Computed values

We ran SCAN on rock-salt zirconium nitride (space group #225) (remark: doubtful: it includes the strain energy of another functional's geometry) and found that its energy of formation is -1.97 eV per atom. Measurements on it find a formation enthalpy of -365.5 kJ/mol (298 K). When Hg4S2SeTe3Zn2 (space group #6) is calculated with Stillinger-Weber (force field), the shear modulus (Hill average) is 18.85 GPa, the Young's modulus (Hill average) is 50.92 GPa, the highest zone-centre vibration of the computed cell is 405.2 cm⁻¹ and the energy of mixing from Hg4Zn2Se3Te3 and Hg4Zn2S3Te3 in the Pm structure is -1.994 meV/atom. We ran DFT-LDA on the (001) surface plane of CoPdSi2 (space group #4) (13.8 Å film) and found that its density of states at the Fermi level is 0.390 states/eV per atom. We ran rigid-ion Morse (force field) on the (010) surface plane of ordered Sn0.5Si0.5O2 (space group #14) (9.1 Å film) and found that its surface energy is 1.64 J/m². We ran DFT-LDA on a substitutional Pb impurity at the Al site in ordered Ga0.75Al0.25N (space group #215) (1 in 4) and found that its net spin moment of the cell is 0.902 μB and its largest spin moment on one atom is 0.112 μB. We ran BLYP on Mg2Na2PSb (space group #8) and found that its mean electron mass is 0.13 electron masses. When GdB12 (gadolinium dodecaboride) (space group #225) is calculated with GGA-PBEsol, the lattice constant a is 7.474 Å, the density is 4.566 g/cm³, the mean distance to the nearest neighbour is 1.800 Å and the shortest distance between two atoms is 1.718 Å. Experimentally, it has a = 7.524 Å and a density of 4.475 g/cm³ (cubic). We ran MEAM (force field) on the (110) surface plane of Co3Fe (space group #123) (7.1 Å film) and found that its surface energy is 2.25 J/m².